Within GGA-PBE, a two-dimensional crystal of ordered MoS$_{1.5}$Se$_{0.5}$ is found to have a calculated E$_{gap}$ of 1.60 eV. CrSb (space group F-43m) (at 10 GPa) was studied in r²SCAN (remark: doubtful: it includes the strain energy of another functional's geometry), where its enthalpy with the P63/mmc phase taken as zero equals 860.8 meV atom⁻¹. Within rigid-ion Morse (force field), Ti$_{3}$Sr$_{2}$BaO$_{9}$ (space group P-3m1, #164) (ε$_{biax}$ = -1% in the (0001) plane) is found to have a strain energy E$_{s}$ of 2.988 meV atom⁻¹ and an average in-plane normal stress (+ tensile, − compressive) of -3.951 GPa. sodium lutetium sulfide (space group R-3m, #166) ([1-100]–[11-20] shear strain: +2.4%) was studied in HSE06@PBE, where its calculated E$_{gap}$ equals 3.35 eV. Within EAM (force field), CuCo (space group P-6m2, #187) is found to have a C$_{44}$ of 49.48 GPa. Within r²SCAN, Cd$_{3}$PAs (space group Cmme, #67) is found to have a formation energy per atom of 0.04 eV atom⁻¹. Within GFN1-xTB (tight binding), Ti$_{3}$SiO$_{8}$ (space group Cmmm, #65) ([010]–[100] shear strain: +1.2%) is found to have a reciprocal of the direction-averaged inverse hole effective mass of 1.013 m₀, a strain energy E$_{s}$ of 0.271 meV atom⁻¹ and a σ$_{shear}$ of 0.804 GPa. Within vdW-DF-C09, LaPd5 (space group P6/mmm) is found to have a formation energy per atom of -0.55 eV atom⁻¹. Ga8P7As (space group Cm) was studied in GGA-PBE, where its V/N equals 21.2 A^3/atom. ordered GaTe$_{0.5}$Se$_{0.5}$ (space group P6$_{3}$mc, #186) (ε$_{biax}$ = +1.5% in the (0001) plane) was studied in r2SCAN+rVV10 (remark: without LO-TO splitting), where its ω$_{max}$(Γ) equals 290 1/cm. Within AM05, ordered Cu$_{2}$Sn$_{0.5}$Si$_{0.5}$O$_{4}$ (space group P2/m, #10) is found to have a density of states N(E) averaged over approximately E$_{F}$ ± 0.4 eV of 0.566 states/eV per atom. cupric selenide (space group P6$_{3}$mc, #186) was studied in PBE+D4, where its density of states N(E) averaged over approximately E$_{F}$ ± 0.2 eV equals 0.806 states/eV per atom and its mean carrier speed at the Fermi energy equals 4.455 10⁵ m/s. Ge$_{7}$C (space group P3m1, #156) was studied in GGA-PBE, where its V/N equals 21.0 A^3/atom. ordered Ge$_{1.5}$Si$_{1.5}$N$_{4}$ (space group Imm2, #44) was studied in GGA-PBE, where its V/N equals 9.3 A^3/atom. Ga3AlO6 (space group R3) (+1.6% biaxial strain in the (0001) plane) was studied in GGA-PBEsol, where its electron effective mass m* equals 0.26 m₀. PbCu$_{2}$O$_{2}$ (space group C2/c, #15) (-2.25% biaxial strain in (010), no Poisson relaxation) was studied in r²SCAN, where its electron effective mass m* equals 0.38 m₀. ordered W$_{0.25}$Mo$_{0.75}$Te$_{2}$ (space group Imm2, #44) (pressure: 1.5 GPa) was studied in rev-vdW-DF2 (remark: doubtful), where its electron effective mass m* equals 0.45 m₀. Within r²SCAN, MoTa$_{2}$GeSi$_{5}$ (space group Cm, #8) (remark: doubtful: it includes the strain energy of another functional's geometry) is found to have a formation energy per atom of -0.34 eV atom⁻¹. SnAgIn$_{2}$ (space group P4/mmm, #123) (lattice fixed to that of In$_{2}$CuSn) was studied in GGA-PBE, where its density of states N(E) averaged over approximately E$_{F}$ ± 0.2 eV equals 0.384 states/eV per atom and its mean carrier speed at the Fermi energy equals 8.325 10⁵ m/s. Mo4S5Se3 (space group Cm) was studied in PBE+D3(BJ), where its V/N equals 18.1 A^3/atom. A two-dimensional crystal of cadmium diiodide was studied in PBE+D3, where its electron affinity equals 3.96 eV. Within GGA-PBEsol, AlInZn$_{2}$O$_{5}$ (space group P6$_{3}$/mmc, #194) (ε$_{biax}$ = +2% in the (0001) plane) (remark: without LO-TO splitting) is found to have an ω$_{max}$(Γ) of 735 1/cm. CdK$_{2}$Se$_{2}$O$_{6}$ (space group R-3m, #166) (ε$_{biax}$ = -1% in the (0001) plane) was studied in GGA-PBE, where its static ε$_{r}$ equals 10.0. GaIn$_{2}$PAs$_{2}$ (space group P3m1, #156) was studied in PET-OMAD-S (machine-learned potential), where its lowest ω$_{opt}$(Γ) (< 0 if imaginary) equals 37.72 1/cm. Experimentally, Si3N4 (P63/m) has a volume of 10.39 Å³/atom (150 K, diffraction). willemite-II Si3N4 (space group I-43d) was studied in vdW-DF-C09, where its V/N equals 9.7 A^3/atom. Within PET-OMat-S (machine-learned potential), GaIn$_{2}$AsSb$_{2}$ (space group Imm2, #44) (ε$_{biax}$ = +2.4% in the (010) plane) is found to have a strain energy E$_{s}$ of 9.356 meV atom⁻¹ and an average in-plane normal stress (+ tensile, − compressive) of 1.914 GPa. Within LDA (VWN), SnHgLi (space group P6$_{3}$/mmc, #194) (remark: doubtful) is found to have a density of states N(E) averaged over approximately E$_{F}$ ± 0.2 eV of 0.425 states/eV per atom. Within GGA-PBEsol, YInN2 (space group Cm) (+3.6% biaxial strain in the (010) plane, other dimensions held) is found to have a mean nearest-neighbour distance of 2.385 Å, a shortest Y–neighbor distance in the first coordination shell of 2.393 Å and a maximum first-shell Y–neighbour separation r$_{max}$ of 2.537 Å. MoLu$_{2}$N$_{2}$O$_{2}$ (space group P-6m2, #187) (pressure: 2.5 GPa) was studied in GGA-PBE, where its V/N equals 13.2 A^3/atom. When ScNaK2F6 (Fm-3m) is measured, the volume is 15.20 Å³/atom (diffraction). Within AM05, ScNaK$_{2}$F$_{6}$ (space group I4/mmm, #139) is found to have a V/N of 15.6 A^3/atom. ScMgKN$_{2}$ (space group P-4m2, #115) (uniaxial strain ε = +2.4% along [001]) was studied in GGA-PBEsol, where its lowest ω$_{opt}$(Γ) (< 0 if imaginary) equals 46.65 1/cm. Within AM05, Pb3SnTe4 (space group P4/mmm) is found to have a reciprocal of the direction-averaged inverse hole effective mass of 0.070 m₀.